First-principles data

## BaPt5 in P6/mmm
DFT-PBEsol results
Drude ħω_p (rms average over x, y and z): 4.360 eV
Drude ħω_p (ab-plane component): 4.033 eV
intraband plasma energy for polarisation parallel to the c axis: 4.951 eV
directionally averaged resistivity–mean free path product: 14.01 10⁻¹⁶ Ω m²
basal-plane ρλ: 16.86 10⁻¹⁶ Ω m²
ρ × λ parallel to the c axis: 10.47 10⁻¹⁶ Ω m²

## cubic ordered TaW0.5Mo0.5 in Fm-3m, #225
DFT-PBEsol results
Drude ħω_p (rms average over x, y and z): 8.116 eV
directionally averaged resistivity–mean free path product: 6.789 10⁻¹⁶ Ω m²

## orthorhombic AlCu3 in Immm, #71, in the Au3Al lattice
DFT-PBEsol results
remark: doubtful: a control may not isolate what it is meant to, or may not be quite as described
Drude ħω_p (rms average over x, y and z): 7.572 eV
directionally averaged resistivity–mean free path product: 8.777 10⁻¹⁶ Ω m²

## hexagonal ZnYAs in P-6m2, #187
DFT-PBEsol results
remark: doubtful
Drude ħω_p (rms average over x, y and z): 2.362 eV
Drude ħω_p (ab-plane component): 2.438 eV

## Y3InN in Pm-3m
DFT-PBEsol results
Drude ħω_p (rms average over x, y and z): 3.159 eV
directionally averaged resistivity–mean free path product: 22.76 10⁻¹⁶ Ω m²
Poisson's ratio from the Hill-averaged bulk and shear moduli: 0.202
longitudinal wave speed cL in a polycrystal: 5.554 km/s
polycrystalline shear wave velocity: 3.393 km/s
ΘD (elastic): 400.6 K

## orthorhombic Au2WNb in Pmmm, #47, in the NbWIr2 lattice
DFT-r2SCAN results
remark: doubtful
Drude ħω_p (rms average over x, y and z): 6.192 eV

## rhombohedral Ge3C in R3m, #160, -1.5% uniaxial strain parallel to [11-20]
DFT-r2SCAN results
Drude ħω_p (rms average over x, y and z): 2.016 eV
directionally averaged resistivity–mean free path product: 63.60 10⁻¹⁶ Ω m²
strain energy per atom: 1.795 meV/atom
tension-positive uniaxial stress: -2.198 GPa

## cubic TaSc3O in Pm-3m, #221
DFT-PBEsol results
Drude ħω_p (rms average over x, y and z): 3.607 eV
directionally averaged resistivity–mean free path product: 10.54 10⁻¹⁶ Ω m²
Poisson's ratio from the Hill-averaged bulk and shear moduli: 0.287
longitudinal wave speed cL in a polycrystal: 5.420 km/s
polycrystalline shear wave velocity: 2.963 km/s
ΘD (elastic): 384.9 K

## cubic Cu4TiMg in F-43m, #216
DFT-PBEsol results
Drude ħω_p (rms average over x, y and z): 2.572 eV
directionally averaged resistivity–mean free path product: 21.66 10⁻¹⁶ Ω m²
Poisson's ratio from the Hill-averaged bulk and shear moduli: 0.293
longitudinal wave speed cL in a polycrystal: 5.663 km/s
polycrystalline shear wave velocity: 3.066 km/s
ΘD (elastic): 429.3 K

## tetragonal Zn5In in P4/mmm, #123
DFT-r2SCAN results
remark: doubtful
Drude ħω_p (rms average over x, y and z): 10.13 eV
Drude ħω_p (ab-plane component): 10.47 eV
intraband plasma energy for polarisation parallel to the c axis: 9.421 eV
directionally averaged resistivity–mean free path product: 7.753 10⁻¹⁶ Ω m²
basal-plane ρλ: 7.447 10⁻¹⁶ Ω m²
ρ × λ parallel to the c axis: 8.446 10⁻¹⁶ Ω m²

## tetragonal GaNiHf4 in I422, #97
DFT-r2SCAN results
Drude ħω_p (rms average over x, y and z): 3.018 eV
Drude ħω_p (ab-plane component): 2.346 eV
intraband plasma energy for polarisation parallel to the c axis: 4.040 eV
directionally averaged resistivity–mean free path product: 16.00 10⁻¹⁶ Ω m²
basal-plane ρλ: 22.24 10⁻¹⁶ Ω m²
ρ × λ parallel to the c axis: 10.25 10⁻¹⁶ Ω m²

## hexagonal Sn2Ba in P63/mmc, #194
DFT-r2SCAN results
remark: doubtful
Drude ħω_p (rms average over x, y and z): 1.732 eV
intraband plasma energy for polarisation parallel to the c axis: 1.481 eV

## rutile-type RuO2
DFT-PBEsol results
Drude ħω_p (rms average over x, y and z): 3.632 eV
Drude ħω_p (ab-plane component): 3.606 eV
intraband plasma energy for polarisation parallel to the c axis: 3.683 eV
directionally averaged resistivity–mean free path product: 11.72 10⁻¹⁶ Ω m²
basal-plane ρλ: 12.14 10⁻¹⁶ Ω m²
ρ × λ parallel to the c axis: 10.96 10⁻¹⁶ Ω m²
experiment: plasma energy 5.22 eV (Drude term of Drude-Lorentz fit, bulk), plasma energy 3.16 eV (in the basal plane, reflectivity)

## tetragonal InLa3Cd2 in P4/mmm, #123
DFT-r2SCAN results
Drude ħω_p (rms average over x, y and z): 3.294 eV
Drude ħω_p (ab-plane component): 3.205 eV
intraband plasma energy for polarisation parallel to the c axis: 3.467 eV
directionally averaged resistivity–mean free path product: 16.89 10⁻¹⁶ Ω m²
basal-plane ρλ: 16.58 10⁻¹⁶ Ω m²
ρ × λ parallel to the c axis: 17.55 10⁻¹⁶ Ω m²

## tetragonal ZnRhCuTa in I-4m2, #119
DFT-r2SCAN results
remark: doubtful
Drude ħω_p (rms average over x, y and z): 3.036 eV
Drude ħω_p (ab-plane component): 3.102 eV
directionally averaged resistivity–mean free path product: 12.48 10⁻¹⁶ Ω m²
basal-plane ρλ: 11.41 10⁻¹⁶ Ω m²

## orthorhombic Pd2Ca2Si in Immm, #71
DFT-r2SCAN results
Drude ħω_p (rms average over x, y and z): 4.681 eV
directionally averaged resistivity–mean free path product: 17.02 10⁻¹⁶ Ω m²

## CaScRh2 in P4/mmm, on the lattice of CaYRh2
DFT-r2SCAN results
Drude ħω_p (rms average over x, y and z): 5.341 eV
Drude ħω_p (ab-plane component): 5.424 eV
intraband plasma energy for polarisation parallel to the c axis: 5.171 eV
directionally averaged resistivity–mean free path product: 13.82 10⁻¹⁶ Ω m²
basal-plane ρλ: 13.49 10⁻¹⁶ Ω m²
ρ × λ parallel to the c axis: 14.53 10⁻¹⁶ Ω m²

## WN in Cm
DFT-r2SCAN results
remark: doubtful
Drude ħω_p (rms average over x, y and z): 2.358 eV

## cubic AlSc3O in Pm-3m, #221
DFT-PBEsol results
Drude ħω_p (rms average over x, y and z): 3.714 eV
directionally averaged resistivity–mean free path product: 13.31 10⁻¹⁶ Ω m²
Poisson's ratio from the Hill-averaged bulk and shear moduli: 0.234
longitudinal wave speed cL in a polycrystal: 7.533 km/s
polycrystalline shear wave velocity: 4.437 km/s
ΘD (elastic): 577.2 K

## Zr2AuZn in I4/mmm
DFT-PBEsol results
remark: doubtful
Drude ħω_p (rms average over x, y and z): 6.026 eV
Drude ħω_p (ab-plane component): 6.473 eV

## ScZr3 in Pmm2, on the lattice of YZr3
DFT-PBEsol results
Drude ħω_p (rms average over x, y and z): 2.780 eV
directionally averaged resistivity–mean free path product: 22.98 10⁻¹⁶ Ω m²

## MgV3N in Pm-3m
N12 results
Drude ħω_p (rms average over x, y and z): 3.424 eV
directionally averaged resistivity–mean free path product: 7.430 10⁻¹⁶ Ω m²
Poisson's ratio from the Hill-averaged bulk and shear moduli: 0.404
longitudinal wave speed cL in a polycrystal: 6.858 km/s
polycrystalline shear wave velocity: 2.758 km/s
ΘD (elastic): 402.0 K

## rhombohedral Ni3Al2As in R-3m, #166
DFT-r2SCAN results
Drude ħω_p (rms average over x, y and z): 4.576 eV
Drude ħω_p (ab-plane component): 3.922 eV
intraband plasma energy for polarisation parallel to the c axis: 5.660 eV
directionally averaged resistivity–mean free path product: 13.98 10⁻¹⁶ Ω m²
basal-plane ρλ: 16.42 10⁻¹⁶ Ω m²
ρ × λ parallel to the c axis: 10.78 10⁻¹⁶ Ω m²

## SrGa2Si2 in P-3m1
DFT-PBEsol results
remark: doubtful
Drude ħω_p (rms average over x, y and z): 3.151 eV
Drude ħω_p (ab-plane component): 3.435 eV